Computed values

We ran HSE on Zr3Te2Se (R32, no. 155) and found that its atomic volume is 22.4 Å^3/atom.
When ZrTa2N (P4/nmm, no. 129) is calculated with r²SCAN, the atomic volume is 15.4 Å^3/atom.
We ran GGA-PBEsol on FeIr7 (Fm-3m, no. 225) (at 10 GPa) (remark: not the ground state) and found that its atomic volume is 13.4 Å^3/atom.
We ran r²SCAN on InAlN2 (R-3m) (+2.4% biaxial strain in the (0001) plane) and found that its atomic volume is 10.9 Å^3/atom.
We ran HSE on Mo8FeW (P-1, no. 2) (remark: not the ground state) and found that its atomic volume is 15.2 Å^3/atom.
When ordered Nb0.5Ta0.5C (P4mm, no. 99) is calculated with GGA-PBEsol, the atomic volume is 11.0 Å^3/atom.
We ran SevenNet-0 (machine-learned potential) on TiFeCoGa (F-43m) and found that its atomic volume is 12.3 Å^3/atom.
We ran HISS on Y2Sc2As3S (Cmmm, no. 65) and found that its atomic volume is 21.9 Å^3/atom.
When Cr3Rh (Pm-3m) is calculated with GGA-PBEsol, the atomic volume is 11.9 Å^3/atom.
We ran GGA-PBEsol on sinoite (Si2N2O) (-1.5% biaxial strain in the (010) plane) and found that its atomic volume is 11.7 Å^3/atom. Experiment gives unstrained Si2N2O (Cmc21) a volume of 11.82 Å³/atom (diffraction).
We ran r²SCAN on vacancy-ordered double perovskite Cs2GeCl6 (Fm-3m, no. 225) and found that its atomic volume is 30.5 Å^3/atom. Experimentally, Cs2GeCl6 (Fm-3m) has a volume of 29.56 Å³/atom (diffraction).
When W2InSi3 (P4mm, no. 99) is calculated with SCAN, the atomic volume is 14.9 Å^3/atom.